First-principles data

crystal  symmetry  case  measured  method  remark  result
simple cubic elemental antimony  -  -  -  RPBE+D3  doubtful  density of states within about 0.2 eV of the Fermi level 0.486 states/eV per atom
TaFe4Ni5Al2  P4/mmm  -  -  DFT (PBE)  -  calculated gap between filled and empty bands at the mesh's k-points, which can be wider than the band gap (0 if under 0.1 eV) 0.00 eV
Ho2Mn12P7  P-6, No. 174  -  -  DFT (PBE)  -  energy of formation -0.7 eV/atom
ordered CdSe0.25Te0.75  Cm, No. 8  -  -  DFT (PBE)  -  hole mass (harmonic mean over directions) 0.153 m_e
ordered Mg0.4Zn0.6O  Cm, No. 8  (001) biaxial strain, ε = +2.4%  -  DFT (PBEsol)  -  mean electron mass 0.23 m_e
MgGeO2  P4mm, No. 99  -  -  rev-vdW-DF2  -  volume 16 Å³/atom
Ti3CN2  Immm, No. 71  -  -  r2SCAN meta-GGA  -  volume 10 Å³/atom
WMoS2Se2  P-6m2, No. 187  ε = +1.5% along [1-100], all other strain components zero  WMoS2Se2 (alloy, P63/mmc): optical gap = 1.74 eV (nanostructure, UV-Vis absorbance)  PBE0  -  calculated band gap 1.9 eV
ZnHfO3  R3c, No. 161  (11-20) biaxial strain, ε = +1%  -  SevenNet-l3i5 (machine-learned potential)  -  energy relative to the unstrained cell 1.826 meV/atom; mean in-plane stress, positive in tension 2.428 GPa
TlI  Fm-3m  -  TlI (Pm-3m): volume = 36.99 Å³/atom (diffraction)  rev-vdW-DF2  -  volume 43 Å³/atom
BaSrHfTiO6  F-43m, No. 216  (001)-plane biaxial strain: -2.25%, cell clamped out of plane  -  GW (G0W0@PBE)  -  calculated band gap 4.2 eV
ordered InSe0.75S0.25  -  two-dimensional crystal, biaxial strain ε∥ = +0.8%  -  r2SCAN meta-GGA  doubtful  electron affinity 4.4 eV
α-trisilicon tetranitride  P31c, No. 159  (11-20) biaxial strain, ε = -1.5%  unstrained Si3N4 (P31c): optical gap = 5.6 eV (powder, diffuse reflectance edge)  HSE06@PBE  -  calculated smallest direct gap 6.022 eV
SnGe4SeTe4  Cm, No. 8  (100) biaxial strain, ε = -1%  -  r2SCAN+rVV10  -  energy relative to the unstrained cell 1.055 meV/atom; mean in-plane stress, positive in tension -0.619 GPa
Gd2OSe2  Pnma, No. 62  -  volume = 22.22 Å³/atom (153 K, diffraction)  DFT (PBEsol)  -  volume 22 Å³/atom
ordered Ge0.25Si0.75O2  Cmmm, No. 65  (001)-plane biaxial strain: +1%, cell clamped out of plane  -  DFT (PBEsol)  without LO-TO splitting  top optical phonon 874 cm-1
ideal β-cristobalite germanium(IV) oxide  Fd-3m, No. 227  cell parameters taken from TiO2  unstrained GeO2 (P42/mnm): static permittivity = 14.5 (single crystal, in the basal plane, infrared reflectance)  DFT-LDA  doubtful  static permittivity 6
CuAlSn2O6  Pmm2, No. 25  -  -  r2SCAN meta-GGA  -  calculated band gap 0.0 eV
ordered Ta0.2Nb0.8N  C2/m, No. 12  -  -  DFT (PBEsol)  -  volume 11 Å³/atom
TaNbIn2Se4  P-6m2  at 4.5 GPa  -  DFT (PBEsol)  -  lattice constant a 3.312 Å; lattice constant c 35.94 Å; density 7.970 g/cm³; mean distance to the nearest neighbour 2.612 Å; shortest distance from In to its first shell of neighbours 2.792 Å; longest distance from In to its first shell of neighbours 2.823 Å
ZnGeN2 (zinc germanium dinitride)  R3m, No. 160  (0001) biaxial strain, ε = -0.8%  unstrained ZnGeN2 (Pna21): highest zone-centre phonon = 785.9 cm⁻¹ (single crystal, polarized micro-Raman)  DFT (PBE)  without LO-TO splitting  top optical phonon 728 cm-1
Al2ScIn3N6  C2  -  -  PET-MAD-S 1.6 (machine-learned potential)  -  lowest optical phonon at the zone centre (negative if imaginary) -175.9 cm⁻¹
Na2Al2SiGe  P4mm, No. 99  -  -  revTPSS  -  density of states within about 0.2 eV of the Fermi level 0.156 states/eV per atom
CaH2O2  -  two-dimensional crystal, biaxial strain ε∥ = +3%  -  r2SCAN meta-GGA  -  energy relative to the unstrained cell 6.996 meV/atom; mean in-plane stress, positive in tension 1.813 N/m